Task: estimate the PBEsol result for trigonal TiMoTaC3 (P3m1) (at 12 GPa).
Answer: density of electronic states g(E) within roughly 0.2 eV on either side of the Fermi level 0.373 states/eV per atom

Q: What does v2-sregTM give for orthorhombic CuRhNi2Al2 (Amm2)?
A: The density of electronic states g(E) within roughly 0.2 eV on either side of the Fermi level is 0.481 states/eV per atom.

Q: What does PBEsol give for MgTa2B6 (P6/mmm)?
A: The density of electronic states g(E) within roughly 0.2 eV on either side of the Fermi level is 0.147 states/eV per atom, the G_Hill is 242.7 GPa, the Hill Young's modulus EH is 558.9 GPa, the elastic tensor component C11 is 628.7 GPa, the elastic tensor component C12 is 87.35 GPa and the elastic tensor component C13 is 124.6 GPa.

Q: What does SOGGA give for cubic double perovskite Ba2FeMoO6 (-2.4% biaxial strain in the (110) plane, other dimensions held)?
A: The density of electronic states g(E) within roughly 0.2 eV on either side of the Fermi level is 0.173 states/eV per atom, the DOS spin polarization near EF is -99.44 % and the largest local spin magnetic moment μ_spin is 3.690 μB.
Measurements on Ba2FeMoO6 (Fm-3m) find an ordered moment of 4.1 μB (for Fe, give or take 0.1, at 10 K, by neutron diffraction, on a powder).